crystal	symmetry	system	method	remark	result	experiment
RuPoBr6	P1	-	r²SCAN+rVV10	-	volume 32.1 Å³/atom	-
AgAu2BiO (silver gold bismuth oxide)	#1	-	PET-MAD, harmonic, on a structure that the potential relaxed and DFT didn't	-	lowest optical phonon at Γ (negative if imaginary) by a learned potential 7 cm⁻¹; highest phonon at Γ without the LO shift by a learned potential 611 cm⁻¹; lowest phonon among the waves that double the cell (negative if imaginary) by a learned potential 3 cm⁻¹; most imaginary phonon (negative, or 0 if there is none) by a learned potential 0 cm⁻¹; top of the phonon spectrum by a learned potential 621 cm⁻¹; mean phonon frequency by a learned potential 143 cm⁻¹	-
Y2ZrN2S2	#11	-	r²SCAN+rVV10	-	energy of formation -2.17 eV/atom	-
intermetallic Ta2RhZn	#166	-	r²SCAN	-	theoretical band gap 0.00 eV	-
Bi	P21/m	-	r²SCAN	-	net moment 0.00 μB/atom	-
AlSi3C3N	#156	(10-16) slab	r²SCAN	may be polar	surface energy 3.26 J/m2	-
rubidium metaphosphate (RbPO3)	#63	-	r²SCAN	-	volume 15.8 Å³/atom	RbPO3 (P21/c): volume 16.50 Å³/atom (diffraction)
FePdF6	C2/c	-	r²SCAN+U	-	theoretical band gap 0.24 eV	-